Crystal	Space group	Case	Method	Remark	Maximum zone-center phonon frequency (no LO-TO splitting) [cm-1]	measured
VO2	-	sheet	DFT-PBEsol	without LO-TO splitting	734	-
Sc2Pd3Al3	P-4m2	-	MACE-MPA-0 (machine-learned potential)	without LO-TO splitting	324	-
MoTaCSi	R3m	-	SevenNet-l3i5 (machine-learned potential)	without LO-TO splitting	490	-
Al2ScTaO7	Cmmm	-	MACE-MPA-0 (machine-learned potential)	without LO-TO splitting	934	-
ordered W0.5Mo0.5SeTe	P3m1	-	PBE+D3(BJ)	without LO-TO splitting	320	-
TiCoAgAl	P4mm	-	MACE-MPA-0 (machine-learned potential)	without LO-TO splitting	291	-
Li3Ag	Fm-3m	+2.4% biaxial strain in the (001) plane, other dimensions held	BLYP	without LO-TO splitting	367	-
HfSiC2	P63mc	+1% biaxial strain in the (0001) plane	DFT-PBE	without LO-TO splitting	795	-
anatase (TiO2)	-	+1% biaxial strain in the (001) plane	DFT-PBEsol	without LO-TO splitting	598	unstrained TiO2 (anatase, I41/amd): highest zone-centre phonon 639 cm⁻¹ (powder, Raman)
Gd2AuSb4	P-4m2	-	SevenNet-0 (machine-learned potential)	without LO-TO splitting	152	-
ordered Ta0.5Nb0.5W	F-43m	at 3 GPa	DFT-PBE	without LO-TO splitting	235	-
ordered Mg0.5Cd1.5SnO3	P3m1	-	SevenNet-l3i5 (machine-learned potential)	without LO-TO splitting	443	-
Sc3In2N5	R-3m	-	DFT-PBE	without LO-TO splitting	605	-
In	P6/mmm	-	PET-OMAD-S (machine-learned potential)	without LO-TO splitting	104	-
ordered Sn0.5Si0.5O2	F-43m	-	r2SCAN+D3(BJ)-ATM	without LO-TO splitting	1113	-
Ta2WRu9	P4/mmm	-	SevenNet-0 (machine-learned potential)	without LO-TO splitting	208	-